Task: estimate the DFT-r2SCAN result for LaLuY2O6 (Pm, No. 6).
Answer: orientationally averaged effective hole mass (harmonic average) 1.173 m_e

Q: What does DFT-PBEsol give for PdSi (Pmmn, No. 59) (constrained to the NiSi lattice)?
A: The near-Fermi-level density of states (DOS, window half-width ≈ 0.2 eV) is 0.218 states/eV per atom and the mean Fermi speed is 6.848 10⁵ m/s.

Task: estimate the PBE+D3(BJ) result for Hf3Zr2Se6Te4 (P3m1, No. 156).
Answer: ΔE_f -1.14 eV per atom

Task: estimate the vdW-DF-C09 result for PbAl2ZrO6 (R32, No. 155).
Answer: orientationally averaged effective hole mass (harmonic average) 1.260 m_e

Task: estimate the DFT-PBEsol result for SnSi3 (P3m1) (at 1 GPa).
Answer: min. optical phonon freq. at Γ (imag. as negative) 60.83 1/cm

In experiments on unstrained GaSb (zinc blende, F-43m), the highest zone-centre phonon is 225.6 cm⁻¹ (Raman scattering).
Task: estimate the DFT-PBE result for zinc-blende GaSb (F-43m, No. 216) (+2% (001) biaxial strain) (remark: without LO-TO splitting).
Answer: top zone-centre optical mode 209 1/cm

Q: What does DFT-r2SCAN give for Ge2Sc2STe4 (Cm, No. 8)?
A: The volume per atom is 28.3 Å³ per atom.

Q: What does DFT-PBE give for ZrTaNbN3 (Imm2, No. 44) (ε_[100] = -0.5%, uniaxial)?
A: The largest Nb–ligand distance in the first coordination shell is 2.317 Å and the mean lateral strain ε_lat is 0.150 %.